First-principles data

Formula; Symmetry; Case; Theory; Remark; Volume [Å³/atom]; measured
NiCoSi; F-43m; -; SevenNet-0 (machine-learned potential); -; 12.6; -
TiSiO4; F-43m; -; PBE; -; 20.9; -
1T-platinum diselenide; -; -; LDA; -; 19.3; volume = 20.18 Å³/atom (diffraction)
TaMo3; R-3m; -; PET-OMAD-S (machine-learned potential); -; 15.8; -
rock-salt beryllium telluride; -; -; GFN1-xTB (tight binding); -; 17.4; -
rock-salt lithium bromide; Fm-3m; -; PBE+D3; -; 20.1; volume = 20.81 Å³/atom (diffraction)
Bi2RuFeO6; R3; +2% biaxial strain in the (0001) plane; PBEsol; -; 12.2; -
GeZrO4; P21/m; -1% uniaxial strain along [010]; PBE; -; 11.9; unstrained GeZrO4 (I41/a): volume = 10.41 Å³/atom (diffraction)
FePt2Ni; P4/mmm; +1% biaxial strain in the (110) plane; EAM (force field); -; 12.8; -
sodium bismuth sulfide (NaBiS2); R-3m; at 1.5 GPa; PBEsol; -; 22.7; -
InGaP2; Cm; at 1.5 GPa; PBEsol; -; 22.2; -
Zr2CN; Fd-3m; -; PBEsol; -; 12.3; -
CdPd; Pm-3m; -; SevenNet-l3i5 (machine-learned potential); -; 17.7; CdPd (P4/mmm): volume = 16.64 Å³/atom (diffraction)
ZrTiO4; Pmma; -; PET-MAD-S 1.6+D3(BJ) (machine-learned potential); -; 12.8; -
GST124 (GeSb2Te4); I-4m2; -; rSCAN; -; 31.9; -
Ta2NbV3N6; P-6; +2% biaxial strain in the (0001) plane; r2SCAN; -; 10.8; -
ScIn3N4; Cm; +0.8% biaxial strain in the (001) plane; PET-OMat-S+D3(BJ) (machine-learned potential); -; 15.5; -
antiperovskite Y3InC; -; -; r2SCAN; -; 23.8; -
ZrTaTi6Si8; Pmm2; -; r2SCAN; -; 15.1; -
Cu2GaAlO4; P-3m1; -; PBE; -; 10.8; -
GaSc2BN4; Pm; -; PBE; -; 11.8; -
BaCuF4; Cmc2_1; -3% uniaxial strain along [001]; r2SCAN; doubtful: this method may have relaxed the cell to another structure than the given one; 14.0; unstrained BaCuF4 (Cmc21): volume = 14.46 Å³/atom (diffraction)
trigonal Te; P3121; -; PBE; -; 34.6; volume = 33.77 Å³/atom (diffraction)
ScInSn; F-43m; -; r2SCAN; -; 27.2; -
TiTaAl4; Imma; -; PBEsol; -; 15.7; -
ordered Ge0.7Si0.3; R3m; +1.5% biaxial strain in the (0001) plane; PET-MAD-S 1.6 (machine-learned potential); -; 22.5; -
SrFeCO2; P4/mmm; spins alternating (001) planes; PBE; -; 11.8; -
ZrMoS4; P-6m2; -0.75% uniaxial strain along [11-20]; PBE+D3(BJ); -; 19.2; -
lanthanum tantalate (LaTaO4); Cmmm; -; PBEsol; -; 14.6; LaTaO4 (Cmc21): volume = 13.72 Å³/atom (diffraction)
Ta2MoLi; Fm-3m; -; r2SCAN; -; 16.2; -
SrSn2; P6/mmm; -; PBEsol+D3(BJ); -; 29.8; -
CsCl-type iron monoaluminide; -; -; r2SCAN; -; 11.6; volume = 12.32 Å³/atom (diffraction)